Computed values

Pd2Cu7 (P-31m) | SevenNet-0 (machine-learned potential) | formation energy per atom: 0.0 eV per atom
3R-AgGaO2, titanium dopant on a silver site (TiAg), 1 in every 7 substituted | hybrid DFT (HSE06) (remark: doubtful: the moment doesn't fit the electron count, so bands are partly filled on this k-mesh) | calculated largest energy gap near the Fermi level: 1.301 eV | calculated HOMO-LUMO gap: 0.000 eV | total magnetic moment per cell: 2.75 μB | highest spin moment of any atom: 1.617 μB [measured: undoped AgGaO2 (R-3m): optical gap 2.4 eV (powder, optical onset)]
Sr-Pd-Zn compound Sr2PdZn5 (P2_1/m, monoclinic), gallium dopant on a zinc site (GaZn) (3-fold site), 1 in every 20 substituted | DFT (PBEsol) | near-Fermi-level density of states (DOS, window half-width ≈ 0.4 eV): 0.477 states/eV per atom
V-W-Mo compound V7W2Mo2 (C2/m, monoclinic), (001) facet, 17.1 Å thick layer | DFT (r2SCAN) | surface energy per unit area: 3.0 J/m²